Calculated properties

Calculations on Cs2Sc4O7 [P21/c, #14] with r2SCAN+rVV10 yield a V/N of 15.3 Å³ per atom.
With DFT (r2SCAN), we obtain for SrCa2SiO5 [R3m, #160] a V/N of 14.4 Å³ per atom.
Calculations on Co3Ni2Ga4Ge2 [Immm] with DFT (r2SCAN) yield a V/N of 12.7 Å³ per atom.
With r2SCAN+rVV10, we obtain for NaSbSe2 [Fd-3m] a V/N of 25.2 Å³ per atom.
Calculations on trirutile zinc antimonate with hybrid DFT (HSE06) yield a V/N of 11.3 Å³ per atom. Measurements on it find a volume of 11.19 Å³/atom (diffraction).
Calculations on K2CuGaS3 [C2/m, #12] with r2SCANh yield a V/N of 26.8 Å³ per atom.
With r2SCAN+rVV10, we obtain for Li2CdGeSe4 [Pmn21] a V/N of 24.3 Å³ per atom.
Calculations on RbThTi2O6 [Pm-3m] with DFT (r2SCAN) yield a V/N of 12.2 Å³ per atom.
With DFT (r2SCAN), we obtain for NaHg2 [P6/mmm] a V/N of 24.3 Å³ per atom. When it is measured, the volume is 23.58 Å³/atom (diffraction).
Calculations on Au2InAl2Sn [P-4m2, #115] with BEEF-vdW yield a V/N of 22.5 Å³ per atom.
With DFT (r2SCAN), we obtain for aluminum chromate (Al2Cr3O12) [P21/c, #14] a V/N of 13.4 Å³ per atom.
With DFT (r2SCAN), we obtain for Lu2Si4CN6 [P21/c, #14] a V/N of 11.4 Å³ per atom.
Calculations on CaSi4O9 [C2, #5] with DFT (r2SCAN) yield a V/N of 14.1 Å³ per atom.
Calculations on TiSn3 [P42/mnm, #136] with DFT (r2SCAN) yield a V/N of 25.1 Å³ per atom.
Calculations on PtSi23O48 [Cmmm] with r2SCAN0 yield a V/N of 7.8 Å³ per atom.
Calculations on KGeP [R3m, #160] with HSE06+D3 yield a V/N of 23.8 Å³ per atom.